## Nb3Ta3As3Sb2P [#5], -1.5% biaxial strain in the (001) plane
DFT-PBEsol results
calculated band gap: 0.00 eV

## ZnSiSO2 [#26], at 4 GPa
hybrid DFT (HSE06) results
calculated smallest direct gap: 3.241 eV

## ordered ZnS0.4Se0.2Te0.4 [#160], +1.5% uniaxial strain along [1-100], other dimensions held
DFT (r2SCAN) results
lowest optical phonon at the zone centre (negative if imaginary): 35.07 cm⁻¹

## SnGaAlI6 [#146]
PET-OMat-S+D3(BJ) (machine-learned potential) results
lowest optical phonon at the zone centre (negative if imaginary): 22.96 cm⁻¹

## BeMg2S3 [#9]
PBEsol0 results
calculated band gap: 4.99 eV

## PbCdS2 [#123]
SevenNet-0 (machine-learned potential) results
formation energy: -0.47 eV per atom

## NiSi2 [#225], +2.25% biaxial strain in the (110) plane
DFT-PBEsol results
volume: 13.4 Å³ per atom
expt.: unstrained NiSi2 (Fm-3m): volume = 13.17 Å³/atom (diffraction)

## V2SnSrO8 [#164]
DFT-PBEsol results
formation energy: -2.42 eV per atom

## SnSi7 [Cm]
GFN1-xTB (tight binding) results
calculated band gap: 0.17 eV

## antifluorite Na2O
mBJ results
calculated smallest direct gap: 5.305 eV

## 4H-Ge [#194], +1.2% biaxial strain in the (11-20) plane
GFN1-xTB (tight binding) results
energy relative to the unstrained cell: 2.715 meV/atom
mean in-plane stress, positive in tension: 1.500 GPa

## SnCaSr [#216]
PET-OMat-S (machine-learned potential) results
lowest optical phonon at the zone centre (negative if imaginary): 116.8 cm⁻¹

## MnAl2Si [P63/mmc]
hybrid DFT (HSE06) results
volume: 13.4 Å³ per atom

## cubic perovskite BaMoO3 [Pm-3m], +1% uniaxial strain along [001], other dimensions held
DFT-PBEsol results
lowest optical phonon at the zone centre (negative if imaginary): 135.0 cm⁻¹

## CdK2Cl2Br2 [#139]
SOGGA results
formation energy: -1.51 eV per atom

## KRhO2 [R3m]
DFT-PBEsol results
elastic constant C13: 61.02 GPa
elastic constant C33: 207.5 GPa
elastic constant C44: 35.20 GPa
Poisson's ratio (Hill average): 0.296
longitudinal speed of sound in a polycrystal: 5.908 km/s
transverse speed of sound in a polycrystal: 3.179 km/s

## Co2C [Pnnm]
r2SCAN+rVV10 results
density of states within about 0.2 eV of the Fermi level: 0.867 states/eV per atom

## InZnCa [#139]
DFT (r2SCAN) results
density: 4.886 g/cm³
mean distance to the nearest neighbour: 2.948 Å
lattice constant a: 4.472 Å
lattice constant c: 14.97 Å
mean distance from the Zn site to its 8 nearest neighbours: 2.982 Å

## SnSe [P3m1], +1.2% biaxial strain in the (0001) plane
DFT (LDA) results
density of states within about 0.2 eV of the Fermi level: 0.066 states/eV per atom

## zinc-blende AlP [#216], +2.4% uniaxial strain along [111]
DFT (r2SCAN) results
volume: 20.9 Å³ per atom

## TiWTa2C4 [#38]
PET-OMat-S (machine-learned potential) results
shear modulus (Hill average): 132.8 GPa
Young's modulus (Hill average): 342.6 GPa
Poisson's ratio (Hill average): 0.290
longitudinal speed of sound in a polycrystal: 6.123 km/s
transverse speed of sound in a polycrystal: 3.330 km/s
elastic Debye temperature: 495.5 K

## ScAl4P5 [I-4]
DFT-PBEsol results
lowest optical phonon at the zone centre (negative if imaginary): 123.7 cm⁻¹
mean electronic relative permittivity: 8.870
long-wavelength refractive index (mean over directions): 2.978

## Ta4Bi3InO16 [#1]
DFT-PBEsol results
volume: 13.0 Å³ per atom

## CoLaBaO4 [#107]
DFT (r2SCAN) results
lowest optical phonon at the zone centre (negative if imaginary): 96.79 cm⁻¹

## Cu3SrBa2O6 [#12], +0.8% biaxial strain in the (100) plane
DFT-PBEsol results
lowest optical phonon at the zone centre (negative if imaginary): 101.9 cm⁻¹

## Cd3BeS2Te2 [#42]
DFT (r2SCAN) results
remark: without LO-TO splitting
highest zone-center phonon: 477 cm⁻¹

## AlKO2 [#194]
hybrid DFT (HSE06) results
calculated band gap: 6.33 eV

## Ga2ZrMg [#123]
DFT-PBEsol results
resistivity times mean free path, ρλ (mean over directions): 14.38 10⁻¹⁶ Ω m²
resistivity times mean free path, ρλ (in the basal plane): 14.94 10⁻¹⁶ Ω m²
resistivity times mean free path, ρλ (along c): 13.38 10⁻¹⁶ Ω m²
Poisson's ratio (Hill average): 0.220
longitudinal speed of sound in a polycrystal: 5.435 km/s
transverse speed of sound in a polycrystal: 3.255 km/s

## ScBiS3 [R3c]
PET-OMat-S (machine-learned potential) results
volume: 24.3 Å³ per atom

## NaCl-type LaO
HISS+SOC results
density of states within about 0.2 eV of the Fermi level: 0.395 states/eV per atom
mean Fermi velocity: 9.179 10⁵ m/s

## Na7LiS4 [Pm]
hybrid DFT (HSE06) results
mean distance from Li to its 3 nearest neighbours: 2.592 Å
mean distance from Na to its 3 nearest neighbours: 2.829 Å

## PdNi2Zn [P4/mmm]
BLYP results
density of states within about 0.2 eV of the Fermi level: 0.992 states/eV per atom
spin polarisation near the Fermi level: -57.74 %
largest spin moment on one atom: 0.538 μB